First-principles data

Task: estimate the HSE06 result for HfTi3N2 (P4mm) (+2.25% uniaxial strain along [001]).
Answer: average volume per atom 13 Å3/atom

Q: What does PBEsol give for Sc2Au2Cd3 (R-3m) (-2.4% biaxial strain in the (0001) plane)?
A: The calculated VBM–CBM gap is 0.0 eV.

Q: What does DD-r2SCANH give for C₂₈H₁₆N₂ (C2/c) ([010], [001] shear strain component = +1.2%) (remark: doubtful: the k-mesh, or the interpolation on it, may be too coarse)?
A: The calculated minimum vertical band gap is 2.811 eV.

Q: What does HSE06 give for Ca₃Hf₂Se₇ (I4/mmm)?
A: The average volume per atom is 27 Å3/atom.

In experiments on Sb4Te3 (R-3m), the volume is 31.50 Å³/atom (293 K, diffraction).
Task: estimate the r2SCAN+D3(BJ) result for Sb4Te3 (R-3m).
Answer: average volume per atom 32 Å3/atom

Q: What does r2SCAN give for SrCuSe2 (Cmcm)?
A: The average volume per atom is 26 Å3/atom.

Q: What does PBEsol+DMFT give for Hf₄NbN₄ (I4/m)?
A: The largest screened d-shell local moment in the paramagnetic phase is 0.104 μ_B, the largest instantaneous d-shell magnetic moment is 1.665 μ_B and the quasiparticle mass enhancement factor m*/m_b is 1.052.

Task: estimate the PET-OMAD-S (machine-learned potential) result for La2AgPb (Fm-3m).
Answer: c11 51.31 GPa, c12 52.26 GPa and c44 13.44 GPa